Simulation summary

We ran r2SCANh on cubic SiP2 and found that its volume is 15.5 Å^3/atom. As measured, it has a volume of 15.36 Å³/atom (diffraction).

We ran r2SCAN0 on FeBr2 [#164] and found that its volume is 26.9 Å^3/atom. In the lab, it shows a volume of 25.63 Å³/atom (293 K, diffraction).

We ran DFT-r2SCAN on NH4Cl [P-43m] and found that its volume is 9.3 Å^3/atom.

When Mn7SiO12 [I41/acd] is calculated with PBE0, the volume is 10.4 Å^3/atom. Measurements on it find a volume of 10.38 Å³/atom (diffraction).

We ran DFT-PBEsol on tetragonal BiOCl and found that its volume is 18.5 Å^3/atom. When it is measured, the volume is 18.52 Å³/atom (diffraction).

When Zr5Sn3 [#193] is calculated with DFT (LDA), the volume is 21.6 Å^3/atom.

We ran HSEsol on defect chalcopyrite CdIn2Te4 [I-4] and found that its volume is 34.6 Å^3/atom. As measured, CdIn2Te4 (I-4) has a volume of 34.10 Å³/atom (diffraction).

When BaGd2CuO5 [#62] is calculated with revPBE+D3, the volume is 14.1 Å^3/atom. Experiment gives it a volume of 14.16 Å³/atom (diffraction).